PaCF (C2/m) | DFT (r2SCAN) | maximum atomic magnetic moment μ_max: 0.43 Bohr magnetons | net magnetization: 0.00 T | energy of the lowest non-ferromagnetic order relative to the ferromagnetic state: -31 meV per magnetic atom
Cu₃Nb₂O₈ (P1̄) | r2SCAN+U | maximum atomic magnetic moment μ_max: 0.71 Bohr magnetons | net magnetization: 0.00 T | energy of the lowest non-ferromagnetic order relative to the ferromagnetic state: -7 meV per magnetic atom; vs expt.: ordered moment 0.69 μB (triclinic, polar helicoidal magnetic phase, powder, for Cu, 1.6 K)
RbLiFe₂Si₄O₁₂ (C2) | r2SCAN+U | maximum atomic magnetic moment μ_max: 4.01 Bohr magnetons | net magnetization: 0.00 T | energy of the lowest non-ferromagnetic order relative to the ferromagnetic state: -15 meV per magnetic atom
CoPd (P4/mmm) | DFT (r2SCAN) | maximum atomic magnetic moment μ_max: 2.17 Bohr magnetons | net magnetization: 1.06 T | magnitude of the spin polarisation P at the Fermi energy: 64 % | energy of the lowest non-ferromagnetic order relative to the ferromagnetic state: 72 meV per magnetic atom; vs expt.: CoPd (alloy, Fm-3m): ordered moment 2 μB (for Co, neutron diffuse scattering); CoPd (Fm-3m): saturation moment per atom 1.16 μB (extrapolated to 0 K and infinite field, magnetic induction)
LiNiMnO₄ (Imma) | hybrid DFT (HSE06) | maximum atomic magnetic moment μ_max: 2.62 Bohr magnetons | net magnetization: 0.71 T | energy of the lowest non-ferromagnetic order relative to the ferromagnetic state: 3.5 meV per magnetic atom
Mn(C₄H₄N₈)(OH)₂·4H₂O (P1̄) | r2SCAN+rVV10 | maximum atomic magnetic moment μ_max: 3.25 Bohr magnetons | net magnetization: 0.12 T
LiMn₂(PO₄)₂·2H₂O (P1) | r2SCAN+U | maximum atomic magnetic moment μ_max: 4.24 Bohr magnetons | net magnetization: 0.00 T | energy of the lowest non-ferromagnetic order relative to the ferromagnetic state: -7 meV per magnetic atom
Ca₃Mg₂Fe(CO₃)₆ (P1̄) | DFT (r2SCAN) | maximum atomic magnetic moment μ_max: 3.43 Bohr magnetons | net magnetization: 0.00 T | energy of the lowest non-ferromagnetic order relative to the ferromagnetic state: -3 meV per magnetic atom
Rb₃NaRu₂O₈ (P3̄m1) | DFT (r2SCAN) | maximum atomic magnetic moment μ_max: 0.78 Bohr magnetons | net magnetization: 0.00 T | energy of the lowest non-ferromagnetic order relative to the ferromagnetic state: -5 meV per magnetic atom
ZrWO4 (P2/c) | DFT (r2SCAN) | maximum atomic magnetic moment μ_max: 0.78 Bohr magnetons | net magnetization: 0.00 T | energy of the lowest non-ferromagnetic order relative to the ferromagnetic state: -6 meV per magnetic atom
L10 MnGa (P4/mmm) | DFT (r2SCAN) | maximum atomic magnetic moment μ_max: 3.44 Bohr magnetons | net magnetization: 0.00 T | magnitude of the spin polarisation P at the Fermi energy: 0.00 % | energy of the lowest non-ferromagnetic order relative to the ferromagnetic state: -72.6 meV per magnetic atom; vs expt.: MnGa (L1_0, P4/mmm): saturation magnetisation 0.78 T
CuV6O15 (P1) | r2SCAN+U (remark: the magnetic order is undecided) | maximum atomic magnetic moment μ_max: 0.62 Bohr magnetons | net magnetization: 0.04 T | magnitude of the spin polarisation P at the Fermi energy: 100 %